First-principles data

| compound | symmetry | case | method | remark | result | expt. |
|---|---|---|---|---|---|---|
| WMoO6 | - | sheet, -1.5% biaxial strain in its plane | DFT-PBE | doubtful | workfunction 7.89 eV | - |
| A15 Nb3Ga | - | - | DFT-PBEsol | - | crystallographic density Dx 8.641 g/cm³; mean nearest-neighbor separation 2.634 Å; a 5.116 Å; mean distance between the gallium site and the 12 closest atoms 2.860 Å | a = 5.171 Å (experimental column of Table I) |
| ordered PbZr0.5Hf0.5O3 | Fm-3m | - | DFT-r2SCAN | doubtful | hole conductivity effective mass (directional harmonic mean) 0.748 m0 | - |
| BeZn3O4 | Cm | - | DFT (LDA) | - | volume per atom 10.1 Å3/atom | - |
| In2GaYN4 | P3m1 | - | PBE0@PBE | - | calculated band gap Eg 1.89 eV | - |
| ordered WS0.25Se1.75 | P3m1 | (0001)-plane biaxial strain: +0.8% | DFT (LDA) | - | hole conductivity effective mass (directional harmonic mean) 1.006 m0 | - |
| FeCu3 | P4/mmm | - | DFT-r2SCAN | - | calculated band gap Eg 0.00 eV | - |
| alpha-bismuth iron oxide | - | external pressure of 20 GPa | DFT-PBE | - | calculated band gap Eg 0.50 eV | - |
| TiSn3S7Te | R3m | - | SevenNet-0 (machine-learned potential) | - | ΔEf -0.58 eV atom⁻¹ | - |
| Cs2SrCo2F8 | R-3m | - | PBE+U | - | total magnetic moment per atom 0.46 Bohr magnetons per atom | - |
| MgCd2CuO4 | P3m1 | - | DFT-PBE | - | near-Fermi-level density of states (DOS, window half-width ≈ 0.2 eV) 0.458 states/eV per atom; spin polarisation of the electronic states near the Fermi level -57.50 %; maximum spin magnetic moment on a single atom 0.371 μ_B | - |
| Mn4Al11 | P-1 | (100)-plane biaxial strain: +3.6% | DFT-PBE | - | maximum spin magnetic moment on a single atom 1.905 μ_B; energy relative to the unstrained structure 24.35 meV atom⁻¹; average in-plane stress (tensile positive) 7.136 GPa | - |
| CdAlTlTe4 | I-4 | with the lattice vectors of CdAlInTe4 | LAK | - | calculated smallest valence-to-conduction band gap at the same k-point 1.005 eV | - |
| Hg2SSe | P-4m2 | - | PBE+D4 | - | K0 51 GPa | - |
| TaSnS4 | - | 2D slab, with the lattice vectors of TaSnSe4 | DFT-PBE | - | lowest Γ-point phonon frequency excluding acoustic modes (imaginary reported as negative) -98.97 cm⁻¹ | - |
| ordered Ge1.5Si1.5N4 | R3 | uniaxial [0001] strain of +0.75% | DFT-PBE | - | me* 0.33 m0 | - |
| ordered In0.25Ga0.5Al0.25Sb | Pmm2 | - | DFT-PBEsol | - | K0 50 GPa | - |
| cobalt tetraphosphide | Immm | external pressure of 6 GPa | DFT-PBEsol | - | a 3.165 Å; unit-cell parameter b 4.699 Å; cell parameter along the c axis 8.868 Å; crystallographic density Dx 4.604 g/cm³; mean nearest-neighbor separation 2.299 Å; d_min(Co–first shell) 2.299 Å | - |
| lithium gallium disulfide | P3m1 | - | PET-MAD-S 1.6 (machine-learned potential) | - | elastic stiffness coefficient c44 13.66 GPa | - |
| elemental iron | I4/mmm | - | DFT-PBEsol | - | near-Fermi-level density of states (DOS, window half-width ≈ 0.4 eV) 1.328 states/eV per atom; maximum spin magnetic moment on a single atom 1.258 μ_B | Fe (γ (fcc), Fm-3m): ordered moment 0.7 μB (for Fe, approximate, metastable γ-Fe at low temperature) |
| LuOs2Si2 | I4/mmm | - | revTPSS | - | volume per atom 15.6 Å3/atom | - |
| YSc2InN4 | I4/mmm | - | MACE-MPA-0 (machine-learned potential) | - | volume per atom 12.7 Å3/atom | - |
| ReAsBr | P-6m2 | on the lattice of RePBr | DFT-r2SCAN | - | total magnetic moment per atom 0.37 Bohr magnetons per atom | - |
| calcium hafnium sulfide | P3m1 | with the lattice vectors of SrHfS3 | PET-MAD-S 1.6 (machine-learned potential) | - | lowest Γ-point phonon frequency excluding acoustic modes (imaginary reported as negative) 80.71 cm⁻¹ | - |